DFT results

lead sulfide [Fm-3m], on the lattice of PbSe by r²SCAN+rVV10 → polycrystalline Poisson's ratio ν (Hill average) 0.214; vs experiment: unstrained PbS (cubic, Fm-3m): Poisson's ratio = 0.27 (polycrystal, 293 K)
cadmium fluoride [Fm-3m], on the lattice of HgF2 by LDA → polycrystalline Poisson's ratio ν (Hill average) 0.353; vs experiment: unstrained CdF2 (fluorite, Fm-3m): Poisson's ratio = 0.358 (295 K, Hill average of single-crystal constants, ultrasonic pulse)
CSiO4 [F-43m] by r2SCAN → polycrystalline Poisson's ratio ν (Hill average) 0.324, longitudinal sound speed in the polycrystalline material 11.65 km s⁻¹, polycrystalline shear wave velocity 5.951 km s⁻¹, elastic Debye temperature θD 838.8 K
YZn [Pm-3m], on the lattice of LaZn by LDA → polycrystalline Poisson's ratio ν (Hill average) 0.223, longitudinal sound speed in the polycrystalline material 3.764 km s⁻¹, polycrystalline shear wave velocity 2.248 km s⁻¹, elastic Debye temperature θD 256.4 K; vs experiment: unstrained YZn (Pm-3m): Debye temperature = 306.8 K (single crystal, from elastic constants, single-crystal elastic constants)
MgCu2-type LuAl2 by rev-vdW-DF2 → polycrystalline Poisson's ratio ν (Hill average) 0.203, longitudinal sound speed in the polycrystalline material 5.057 km s⁻¹, polycrystalline shear wave velocity 3.087 km s⁻¹, elastic Debye temperature θD 380.2 K; vs experiment: Debye temperature = 269 K (MgCu2 type, from Bloch-Grüneisen fit to resistivity, Bloch-Grüneisen resistivity fit)
RbGeI3 [Pm-3m] by RPBE → polycrystalline Poisson's ratio ν (Hill average) 0.262, longitudinal sound speed in the polycrystalline material 2.632 km s⁻¹, polycrystalline shear wave velocity 1.494 km s⁻¹, elastic Debye temperature θD 137.7 K
half-Heusler ScNiBi [F-43m] by PBEsol → polycrystalline Poisson's ratio ν (Hill average) 0.252, longitudinal sound speed in the polycrystalline material 4.518 km s⁻¹, polycrystalline shear wave velocity 2.601 km s⁻¹, elastic Debye temperature θD 319.2 K
C15b Be5Au by PBEsol → polycrystalline Poisson's ratio ν (Hill average) 0.167, longitudinal sound speed in the polycrystalline material 6.608 km s⁻¹, polycrystalline shear wave velocity 4.180 km s⁻¹, elastic Debye temperature θD 650.2 K
AuCu3-type YIn3 [Pm-3m] by PW91 → polycrystalline Poisson's ratio ν (Hill average) 0.310, longitudinal sound speed in the polycrystalline material 3.472 km s⁻¹, polycrystalline shear wave velocity 1.822 km s⁻¹, elastic Debye temperature θD 207.0 K
cubic CsGeBr3 [Pm-3m] by PBEsol+D3 → polycrystalline Poisson's ratio ν (Hill average) 0.260, longitudinal sound speed in the polycrystalline material 3.424 km s⁻¹, polycrystalline shear wave velocity 1.949 km s⁻¹, elastic Debye temperature θD 202.7 K
antifluorite Rb2O [Fm-3m] by PBEsol → polycrystalline Poisson's ratio ν (Hill average) 0.337
diamond cubic tin by LDA → polycrystalline Poisson's ratio ν (Hill average) 0.247, hardness (Vickers, empirical estimate) 4.204 GPa, longitudinal sound speed in the polycrystalline material 3.721 km s⁻¹, polycrystalline shear wave velocity 2.157 km s⁻¹, elastic Debye temperature θD 222.3 K; vs experiment: Debye temperature = 210 K (gray, calorimetric, low-temperature limit); Sn (I41/amd): Poisson's ratio = 0.34 (298 K), Knoop hardness = 7.2 kgf/mm² (polycrystal, 50 g load), longitudinal speed of sound = 3.32 km/s (293 K, isotropic solid), transverse speed of sound = 1.7 km/s (isotropic)
Sc3GaN [Pm-3m] by PBEsol → polycrystalline Poisson's ratio ν (Hill average) 0.190, longitudinal sound speed in the polycrystalline material 7.423 km s⁻¹, polycrystalline shear wave velocity 4.590 km s⁻¹, elastic Debye temperature θD 593.9 K
GaAlO3 [Pm-3m] by r2SCAN → polycrystalline Poisson's ratio ν (Hill average) 0.324, longitudinal sound speed in the polycrystalline material 7.595 km s⁻¹, polycrystalline shear wave velocity 3.875 km s⁻¹, elastic Debye temperature θD 610.2 K
cubic aluminum antimonide by PBE → polycrystalline Poisson's ratio ν (Hill average) 0.255, hardness (Vickers, empirical estimate) 4.387 GPa, longitudinal sound speed in the polycrystalline material 4.640 km s⁻¹, polycrystalline shear wave velocity 2.661 km s⁻¹, elastic Debye temperature θD 282.9 K; vs experiment: Poisson's ratio = 0.33 (zincblende), Knoop hardness = 4 GPa, longitudinal speed of sound = 4.85 km/s (298 K), transverse speed of sound = 2.84 km/s, Debye temperature = 292 K (zincblende, 300 K)
titanium orthosilicate [F-43m], on the lattice of SnSiO4 by r2SCAN → polycrystalline Poisson's ratio ν (Hill average) 0.327, longitudinal sound speed in the polycrystalline material 8.640 km s⁻¹, polycrystalline shear wave velocity 4.381 km s⁻¹, elastic Debye temperature θD 520.2 K
NaMoS3 [Pm-3m] by LDA → polycrystalline Poisson's ratio ν (Hill average) 0.352, longitudinal sound speed in the polycrystalline material 6.295 km s⁻¹, polycrystalline shear wave velocity 3.007 km s⁻¹, elastic Debye temperature θD 369.5 K
zincblende indium phosphide [F-43m] by AM05 → polycrystalline Poisson's ratio ν (Hill average) 0.283, hardness (Vickers, empirical estimate) 4.967 GPa, longitudinal sound speed in the polycrystalline material 4.817 km s⁻¹, polycrystalline shear wave velocity 2.651 km s⁻¹, elastic Debye temperature θD 297.5 K; vs experiment: Poisson's ratio = 0.369 (zincblende, single crystal, 300 K, stress and transverse strain within {111} plane, from measured elastic constants, ultrasonic wave velocities), Knoop hardness = 535 kgf/mm² (zincblende, 300 K), longitudinal speed of sound = 5.13 km/s (zincblende, 300 K), transverse speed of sound = 3.1 km/s (zincblende, 300 K), Debye temperature = 321 K (zincblende, 300 K)
zincblende gallium arsenide by r2SCAN → polycrystalline Poisson's ratio ν (Hill average) 0.231, hardness (Vickers, empirical estimate) 7.194 GPa, longitudinal sound speed in the polycrystalline material 5.077 km s⁻¹, polycrystalline shear wave velocity 3.005 km s⁻¹, elastic Debye temperature θD 349.7 K; vs experiment: Poisson's ratio = 0.24, Knoop hardness = 7.5 GPa, longitudinal speed of sound = 5.24 km/s, transverse speed of sound = 3.35 km/s (300 K), Debye temperature = 344 K (zincblende, 300 K)
zincblende gallium phosphide [F-43m] by r²SCAN+D3(BJ) → polycrystalline Poisson's ratio ν (Hill average) 0.232, hardness (Vickers, empirical estimate) 8.942 GPa, longitudinal sound speed in the polycrystalline material 6.372 km s⁻¹, polycrystalline shear wave velocity 3.763 km s⁻¹, elastic Debye temperature θD 457.4 K; vs experiment: Poisson's ratio = 0.31 (single crystal), Knoop hardness = 950 kgf/mm² (25 g load, orientation-dependent), longitudinal speed of sound = 6.32 km/s (298 K), transverse speed of sound = 3.75 km/s, Debye temperature = 446 K (sphalerite)
LaPb3 [Pm-3m] by PBE → polycrystalline Poisson's ratio ν (Hill average) 0.335, longitudinal sound speed in the polycrystalline material 2.619 km s⁻¹, polycrystalline shear wave velocity 1.306 km s⁻¹, elastic Debye temperature θD 138.7 K
B1 scandium nitride by PBEsol → polycrystalline Poisson's ratio ν (Hill average) 0.189, longitudinal sound speed in the polycrystalline material 10.02 km s⁻¹, polycrystalline shear wave velocity 6.203 km s⁻¹, elastic Debye temperature θD 912.2 K; vs experiment: Debye temperature = 721 K
CsCl-type cesium auride by PBE → polycrystalline Poisson's ratio ν (Hill average) 0.230, longitudinal sound speed in the polycrystalline material 1.833 km s⁻¹, polycrystalline shear wave velocity 1.085 km s⁻¹, elastic Debye temperature θD 104.1 K; vs experiment: Debye temperature = 72 K (CsCl type, 4.2 K, from recoil-free fraction relative to metallic Au, at 1 bar, 197Au Mössbauer spectroscopy)
ReO3-type tungsten trioxide by PBEsol → polycrystalline Poisson's ratio ν (Hill average) 0.275, longitudinal sound speed in the polycrystalline material 7.772 km s⁻¹, polycrystalline shear wave velocity 4.330 km s⁻¹, elastic Debye temperature θD 598.3 K; vs experiment: WO3 (phase not stated): Debye temperature = 380 K (1 to 55 K, calorimetric, heat capacity)